Calculated properties

According to GGA-PBEsol, NbTa2Fe3 (space group P4/mmm) has a volume of 14 Å3/atom.
At the GGA-PBEsol level, Cu<sub>2</sub>GaAlS<sub>4</sub> (copper gallium aluminum sulfide) (space group C2, monoclinic) (remark: doubtful: it relaxed to a cell whose proportions differ from the given one's by over 8%) shows a volume of 18 Å3/atom.
At the r²SCAN+D3(BJ) level, VTeS (space group P2/m, monoclinic) (spin-restricted) shows a volume of 21 Å3/atom.
At the r²SCAN level, Ti<sub>6</sub>O (titanium oxide) (space group P-31c, trigonal) shows a volume of 15 Å3/atom. Experiment gives it a volume of 15.49 Å³/atom (diffraction).
According to SevenNet-l3i5 (machine-learned potential), BaCuO<sub>2</sub> (barium copper oxide) (space group P4/nmm, tetragonal) has a volume of 15 Å3/atom.
According to BEEF-vdW, Hf<sub>2</sub>SnTe<sub>6</sub> (hafnium tin telluride) (space group C2/m, monoclinic) has a volume of 35 Å3/atom.
According to LAK, Pb2BO3Br (space group P321) has a volume of 22 Å3/atom.
At the GGA-PBEsol level, In<sub>5</sub>GaAs<sub>3</sub>Sb<sub>3</sub> (space group Pmm2, orthorhombic) (under biaxial strain of +1.5% in the (100) plane) shows a volume of 31 Å3/atom.
At the optB88-vdW level, the Mg-Ru-Cu compound Mg<sub>2</sub>RuCu (space group P4/mmm, tetragonal) (under biaxial strain of +3% in the (110) plane) shows a volume of 16 Å3/atom.
At the HSEsol level, the Pt-Zn-In compound Pt<sub>2</sub>ZnIn<sub>2</sub> (space group P-3m1, trigonal) (P = 8 GPa) shows a volume of 17 Å3/atom.
According to GGA-PBEsol, TaSiC<sub>2</sub> (space group P3m1, trigonal) has a volume of 12 Å3/atom.
According to PET-MAD-S 1.6 (machine-learned potential), La2CuAu3Sn4 (space group P-4m2) has a volume of 24 Å3/atom.
According to r²SCANh+SOC, antiperovskite Ba<sub>3</sub>SnO (under biaxial strain of +1.5% in the (001) plane) has a volume of 33 Å3/atom. Measurements on unstrained Ba3SnO (Pm-3m) find a volume of 32.34 Å³/atom (diffraction).
According to GGA-PBEsol, Sr<sub>2</sub>W<sub>3</sub>O<sub>8</sub> (strontium tungsten oxide) (space group C2/m, monoclinic) (under biaxial strain of -1.2% in the (010) plane) has a volume of 13 Å3/atom.
At the r²SCAN level, MgMnTeO6 (space group P312) (remark: not the ground state) shows a volume of 11 Å3/atom.
At the HSE06+D3 level, La<sub>2</sub>SnBr<sub>2</sub> (lanthanum tin bromide) (space group R-3m, rhombohedral) (under biaxial strain of +1% in the (0001) plane) shows a volume of 37 Å3/atom.
At the SevenNet-0 (machine-learned potential) level, PdNi<sub>5</sub>Te<sub>6</sub>Se<sub>2</sub> (space group R3m, rhombohedral) shows a volume of 22 Å3/atom.
According to GGA-PBEsol, Li<sub>2</sub>MnSiSe<sub>4</sub> (space group I-42m, tetragonal) (under biaxial strain of +1.5% in the (001) plane) has a volume of 23 Å3/atom.
According to MACE-MPA-0 (machine-learned potential), the Mg-La-Sm-Cu compound Mg<sub>2</sub>LaSmCu<sub>4</sub> (space group P-6m2, hexagonal) has a volume of 21 Å3/atom.
According to r²SCAN, MgZnMo2N4 (space group P-3m1) has a volume of 10 Å3/atom.
According to r²SCAN, the Mn-Co-Ni compound Mn<sub>4</sub>Co<sub>3</sub>Ni (space group P4/mmm, tetragonal) has a volume of 12 Å3/atom.
According to r²SCAN, BaSrCa<sub>4</sub>P<sub>4</sub> (barium strontium calcium phosphide) (space group C2/m, monoclinic) has a volume of 30 Å3/atom.
According to HSE, rutile SnO<sub>2</sub> (under biaxial strain of -0.75% in the (100) plane) has a volume of 12 Å3/atom. When unstrained SnO2 (P42/mnm) is measured, the volume is 11.92 Å³/atom (diffraction).
According to PET-OMat-S (machine-learned potential), Sr<sub>3</sub>HgSb<sub>2</sub>O<sub>9</sub> (space group P-3m1, trigonal) has a volume of 15 Å3/atom.